At the optB86b-vdW level, AlCl2F in Cmc21 shows a cell volume per atom of 27 Å³ per atom.

In experiments on Cs2SeO4 (Pnma), the volume is 21.71 Å³/atom (diffraction). According to DFT (r2SCAN), Cs2SeO4 in Pnma has a cell volume per atom of 22 Å³ per atom.